Calculated properties

- Rb$_{6}$BiAs (space group P4/mmm, No. 123), 6 GPa: r2SCAN+D4+SOC theoretical minimum vertical band gap 1.194 eV
- HfZr2TiO8 (space group Pm): GW (G0W0 from PBE) theoretical band gap E$_{g}$ 5.57 eV
- Ag$_{3}$Cu$_{3}$Sn$_{2}$ (space group Pm, No. 6), -0.8% strain applied along the [001] axis: DFT-PBEsol distance from tin to the furthest atom in its first coordination sphere 3.019 angstrom, average transverse strain 0.298 %
- Na (space group I4/mmm): PET-OMat-S (machine-learned potential) elastic tensor component C$_{44}$ 5.61 GPa, polycrystalline Poisson's ratio ν (Hill average) 0.351 [measured: Na (bcc, Im-3m): Poisson's ratio = 0.315 (90 K)]
- Cs4BiTaCl12 (space group R-3m): DFT-r2SCAN (remark: doubtful) electron effective mass m* 4.77 m_0
- ordered PbS$_{0.5}$Se$_{0.5}$, nanosheet: vdW-DF-cx (remark: doubtful) harmonic mean of the directional hole effective masses 0.169 m_0
- LiH (space group Fm-3m): PET-MAD-S 1.6 (machine-learned potential) average volume per atom 8.0 Å^3/atom [measured: volume = 8.45 Å³/atom (diffraction)]
- LiInCo4Se8 (space group F-43m): DFT-PBEsol (remark: doubtful: the gap is so narrow that the bands may be crossed or inverted) theoretical minimum vertical band gap 0.321 eV
- SbPbO2 (space group P63/mmc): MACE-MPA-0 (machine-learned potential) lowest zone-centre optic mode frequency (negative when imaginary) -42.81 cm-1
- WReTe4, sheet: DFT-r2SCAN (remark: doubtful: it includes the strain energy of another functional's geometry) heat of formation 0.01 eV per atom
- InAl4P5 (space group R3m): DFT-PBE harmonic mean of the directional hole effective masses 0.370 m_0, G$_{H}$ 43.09 GPa, VRH Young's modulus 109.0 GPa, elastic tensor component C$_{11}$ 142.6 GPa, elastic tensor component C$_{12}$ 48.59 GPa
- HfMoSi$_{4}$ (space group Cmme, No. 67): LAK (remark: doubtful) electronic density of states near the Fermi level (within about 0.4 eV) 0.267 states/eV per atom
- ordered Sc$_{0.4}$In$_{0.2}$Al$_{0.4}$N (space group R$\bar{3}$m, No. 166), biaxially strained by -3.6% in the (11$\bar{2}$0) plane: DFT-PBE harmonic mean of the directional hole effective masses 0.629 m_0, energy relative to the unstrained structure 43.36 meV atom⁻¹, mean in-plane stress σ$_{∥}$ (positive = tensile) -18.98 GPa
- Hf3Zr3N4O6 (space group Cm), +1% uniaxial strain along [010]: DFT-r2SCAN distance from hafnium to the furthest atom in its first coordination sphere 2.289 angstrom, average transverse strain -0.313 %
- ScAl$_{3}$O$_{6}$ (space group Pm, No. 6): DFT-PBE theoretical band gap E$_{g}$ 3.37 eV
- Al4P2AsSb (space group P-42m), -3.6% uniaxial strain along [110], other dimensions held: GW (G0W0 from PBE) theoretical band gap E$_{g}$ 0.82 eV
- ordered AlAs$_{0.25}$P$_{0.75}$ (space group P$\bar{4}$3m, No. 215): DFT-PBE average volume per atom 21.5 Å^3/atom
- Mn$_{2}$CoNi$_{5}$ (space group Pmmm, No. 47): MEAM (force field) (remark: without LO-TO splitting) highest phonon wavenumber at q = 0 (without LO–TO splitting) 310 cm-1
- ordered Mg$_{0.5}$Zn$_{0.5}$Se (space group R3m, No. 160), 0.5 GPa: r2SCAN+D3(BJ) theoretical band gap E$_{g}$ 2.30 eV
- SeBr (space group Aea2, No. 41): rev-vdW-DF2 unit-cell edge length a 15.16 angstrom, density 4.619 g/cc, avg. NN distance r$_{NN}$ 2.403 angstrom, minimum first-shell coordination distance d$_{min}$ of Br 2.466 angstrom, distance from bromine to the furthest atom in its first coordination sphere 2.466 angstrom [measured: a = 14.069, b = 6.744, c = 5.309 Å (diffraction, on the paper's own axes)]
- MoSSe, sheet, +1% biaxial strain in its plane: DFT-r2SCAN electron effective mass m* 0.44 m_0
- α-quartz SiO$_{2}$: PBE0@PBE theoretical band gap E$_{g}$ 8.44 eV [measured: band gap = 9.0 eV (quartz, approximate)]
- ordered Hf$_{0.75}$Ti$_{0.25}$N (space group Pmm2, No. 25): DFT-PBE average volume per atom 11.2 Å^3/atom
- Ga$_{5}$AlP$_{4}$As$_{2}$ (space group Cm, No. 8): DFT-PBEsol unit-cell edge length a 6.752 angstrom, unit cell dimension b 11.70 angstrom, lattice parameter c 6.754 angstrom, density 4.286 g/cc, avg. NN distance r$_{NN}$ 2.369 angstrom, ∠(a, c) of the conventional cell 109.4 degrees